DFT results

PBEsol run on RuTaO4 in Cmmm finished: DOS near EF (about ±0.4 eV) = 0.615 states/eV per atom
PBE run on AuCuI2(11-20) surface in P3m1, 6.7-Å-thick slab finished: average nearest-neighbor distance ⟨dNN⟩ = 2.607 Å, vertical distance between the film's topmost and bottommost nuclei = 4.894 Å, closest atom–atom distance = 2.565 Å
r²SCAN run on TiNbO4(100) surface in I-4m2, 5.9-Å-thick slab finished: DOS near EF (about ±0.2 eV) = 0.178 states/eV per atom, spin polarisation in the vicinity of the Fermi level = 11.32 %, maximum site-projected spin moment = 0.211 Bohr magnetons
SevenNet-0+D3(BJ) (machine-learned potential) run on HfPt2S6 in P-31m (remark: doubtful: it relaxed to a cell whose proportions differ from the given one's by over 8%) finished: C11 = 92.73 GPa, C12 = 56.83 GPa, C13 = 30.90 GPa, C33 = 53.54 GPa, C44 = -9.01 GPa
PBE run on Ca2SnO4 in Pbam finished: cell volume per atom = 13.5 Å³ per atom; vs experimental value: volume = 13.02 Å³/atom (diffraction)
HSEsol run on InAlAsBi(11-20) surface in R3m, 20.1-Å-thick slab finished: E_vac − E_VBM = 4.83 eV
HSE06@PBE run on spinel CdGa2O4 in Fd-3m, neutral vacant oxygen site (Vac_{O}), 28 atoms/cell finished: calculated maximum gap around the Fermi energy = 1.383 eV, calculated energy separation between the highest filled and lowest empty states = 1.383 eV; vs experimental value: undoped CdGa2O4 (Fd-3m): band gap = 3.5 eV (powder, diffuse reflectance)
PBE run on Ba2LaTaO6 in R-3, nitrogen on the oxygen site (N_{O}), 8.33% N-doped finished: lattice parameter along the a axis = 6.202 Å, lattice constant c = 14.99 Å, mean shortest interatomic distance from the doping site = 2.076 Å, volumetric strain based on volume per atom = 0.902 %
PET-MAD-S 1.6 (machine-learned potential) run on NbMo2SnS8 in P-6m2, neutral S-on-Mo antisite, 36-atom cell, from the pure elements (remark: doubtful: it includes the strain energy of another functional's geometry) finished: ΔEf = 5.93 eV
PBE+D3(BJ) run on corundum-type In2O3(0001) surface, 7.3-Å-thick slab finished: E_vac − E_VBM = 6.70 eV; vs experimental value: In2O3 (Ia-3): ionisation energy = 8.15 eV
vdW-DF-C09 run on KLaHf2O6 in I-42m, neutral antisite lanthanum on the hafnium sublattice (La_{Hf}), 40 atoms per supercell, pure elements as reference (remark: doubtful: it includes the strain energy of another functional's geometry) finished: ΔEf = 5.31 eV
PBEsol run on ordered Mg0.5Zn0.5O(11-20) surface in P3m1, 4.9-Å-thick slab finished: E_vac − E_VBM = 5.29 eV
PBE run on GeSiO4 in P21/c, neutral Ge-on-Si antisite, 36-atom cell, from the pure elements finished: ΔEf = 3.10 eV
PET-OMat-S (machine-learned potential) run on Au3Ag(010) surface in C2/m, 4.3-Å-thick slab finished: surface formation energy = 0.92 J/m^2
MACE-MPA-0 (machine-learned potential) run on FeSi-type PtGa finished: formation energy = -0.66 eV per atom; vs experimental value: formation enthalpy = -114.6 kJ/mol (298 K, direct synthesis calorimetry)
PBEsol run on tetragonal PbTiO3 in P4mm, indium on the titanium site (In_{Ti}), on 1 of 6 sublattice sites finished: ΔE_sub = 6.30 eV
PBEsol run on Mg2HfTiO6 in P4/mmm finished: G_VRH = 84.66 GPa, Hill-averaged Young's modulus = 220.5 GPa, C11 = 294.6 GPa, C12 = 174.7 GPa, C13 = 90.28 GPa, C33 = 371.5 GPa
PBE run on Ta2NbN3 in Pmc21, neutral B interstitial, 24-atom cell, from the pure elements finished: ΔEf = 4.43 eV
PET-OMAD-S (machine-learned potential) run on Ga2AlP3 in P3m1 finished: formation energy = -0.46 eV per atom
PET-OMat-S (machine-learned potential) run on RuPtGeSi in P21, (001) surface, 9.8 Å film finished: surface formation energy = 1.01 J/m^2
HSE06@PBE run on perovskite BaZrS3 in Pnma finished: calculated VBM–CBM gap = 2.04 eV; vs experimental value: band gap = 1.73 eV (perovskite, direct, UV-Vis and photoluminescence)
RPBE run on ordered Si0.5Sn0.5 in F-43m, neutral tin interstitial (Sn_{i}), in the tin-rich limit, using a cell of 32 atoms (remark: doubtful: it includes the strain energy of another functional's geometry) finished: ΔEf = 3.93 eV
PBEsol run on HfWVIrO8 in Pmmm finished: average distance from Ir to its 6 nearest neighbors = 2.024 Å
PBE run on Au2Cu in P-3m1 finished: lattice parameter along the a axis = 2.897 Å, lattice constant c = 6.706 Å